Computed values

Y₆RuRh₅ (space group No. 65) by DFT-HSE06 → computed energy gap 0.0 eV
FeIr2Pt, (100) film, about 8 Å thick, with Ru for the outermost Fe by DFT (LDA) → computed energy gap 0.0 eV
BaZnP, (010) film, about 12 Å thick (on the ordered crystal's own axes), with Cd for the outermost Zn by DFT-PBEsol → computed energy gap 0.2 eV
InGaAl4P2As4 (space group C2/m) by DFT-PBEsol → computed energy gap 0.0 eV
Nb₂PdS₆ (space group No. 12) by HSE06+D3(BJ) → computed energy gap 0.0 eV
V₄InAlC₂ (space group No. 187) by DFT-HSE06 → computed energy gap 0.0 eV
Fe₂Pt₃ (space group No. 43) by DFT-HSE06 → computed energy gap 0.0 eV
ScHfRhCo(110) (space group No. 216), film 4.5 angstroms in thickness by HISS → computed energy gap 0.0 eV
3R-ScAgO₂(112̄0), film 8.0 angstroms in thickness by DFT-HSE06 → computed energy gap 3.5 eV [measured: bulk ScAgO2 (R-3m): optical gap = 3.8 eV (powder, diffuse reflectance)]
Sc₂Cr₂CSi₂(100) (space group No. 12), film 4.2 angstroms in thickness by PBEsol+DMFT → computed energy gap 0.0 eV
BaAg₄Sb₂(100) (space group No. 136), film 12.7 angstroms in thickness by HISS → computed energy gap 0.0 eV
Mo₂W₂ReS₉Te (space group No. 8) by mBEEF → computed energy gap 0.0 eV
TaFeGe (space group P63mc) by DFT-HSE06 → computed energy gap 0.0 eV
Hf2RhAu3 (space group P4mm), (110) surface, 4.9 Å film by DFT-HSE06 → computed energy gap 0.0 eV
CaTcF6 (space group Fm-3m) by DFT-r2SCAN → computed energy gap 0.0 eV
Mg₂InCuAl₃Ge₂ (space group No. 38) by HSE12s → computed energy gap 0.0 eV